[DFT (LDA)] MnCoF2Cl2 [Cmmm]: largest on-site spin moment = 4.034 Bohr magnetons
[DFT (PBEsol)] PdNiGe [P4/nmm]: unit-cell parameter a = 3.586 Å, lattice parameter c = 6.213 Å, D_calc = 9.883 g/cm^3, average distance from each atom to its closest neighbor = 2.387 Å, shortest center-to-vertex distance in the Pd coordination polyhedron = 2.448 Å, longest Pd bond length in the first coordination shell = 3.075 Å; vs lab value: a = 3.595, c = 6.272 Å (PbFCl type, X-ray diffraction), density 9.74 g/cm³ (PbFCl type, X-ray density, X-ray diffraction)
[DFT (PBE)] InGaN2 [Pmn2_1], (001)-plane biaxial strain: -1%: unit-cell parameter a = 3.353 Å, b-axis lattice constant = 5.886 Å, lattice parameter c = 5.514 Å, D_calc = 6.487 g/cm^3, average distance from each atom to its closest neighbor = 2.005 Å, shortest center-to-vertex distance in the Ga coordination polyhedron = 1.938 Å
[DFT (PBE)] BeCo2O3 [Imm2]: net spin moment = 0.00 μB/atom
[DFT (PBEsol)] MgCdZn2O4 [Cm]: D_calc = 5.337 g/cm^3, average distance from each atom to its closest neighbor = 1.999 Å, unit-cell parameter a = 12.21 Å, b-axis lattice constant = 3.319 Å, lattice parameter c = 5.769 Å, angle between the a and c axes of the conventional cell = 118.1 °
[mBJ] Mg2Zn3S4Se [R3m], (0001)-plane biaxial strain: +4.5%: calculated band-gap energy = 3.17 eV
[SCAN] ZrSiO4 [Pmn2_1]: E_f = -3.18 eV atom⁻¹; vs lab value: ZrSiO4 (I41/amd): formation enthalpy -2024 kJ/mol (298 K, NIST-JANAF thermochemical tables)
[DFT (PBEsol)] RhCo3Pt [R3m]: E_f = 0.07 eV atom⁻¹
[DFT (PBEsol)] MnTe [P6_3/mmc] (remark: not the ground state; doubtful): volume per atom = 20.8 Å3/atom; vs lab value: MnTe (Fm-3m): volume 26.73 Å³/atom (diffraction)
[vdW-DF-cx] antifluorite Mg2Ge [Fm-3m] (remark: without LO-TO splitting): highest-frequency Γ mode without LO–TO splitting = 265 cm⁻¹
[DFT (r2SCAN)] Ge5Se4Te [C2/m], under 0.5 GPa: volume per atom = 22.9 Å3/atom
[DFT (PBEsol)] α-Ti [P63/mmc], at 12 GPa: basal-plane resistivity scaling figure of merit (ρ0λ) = 11.82 10⁻¹⁶ Ω m², ρλ figure of merit for c-axis transport = 8.672 10⁻¹⁶ Ω m²
[PBE+D3(BJ)] ZrNBr [Pmmn], +0.8% biaxial strain in the (001) plane (remark: doubtful): electron band mass = 0.45 mₑ
[DFT (r2SCAN)] ScGe2GaTe5 [P3m1], keeping the ScGe2SbTe5 lattice: DOS near EF (about ±0.2 eV) = 0.328 states/eV per atom
[PBE0@PBE] zinc-blende AlSb, (001)-plane biaxial strain: +3%: calculated minimum direct energy gap = 2.610 eV; vs lab value: unstrained AlSb (F-43m): smallest direct gap 2.22 eV (300 K)
[DFT (PBE)] MoWN2 [P-6], keeping the ZrWN2 lattice: DOS near EF (about ±0.4 eV) = 0.911 states/eV per atom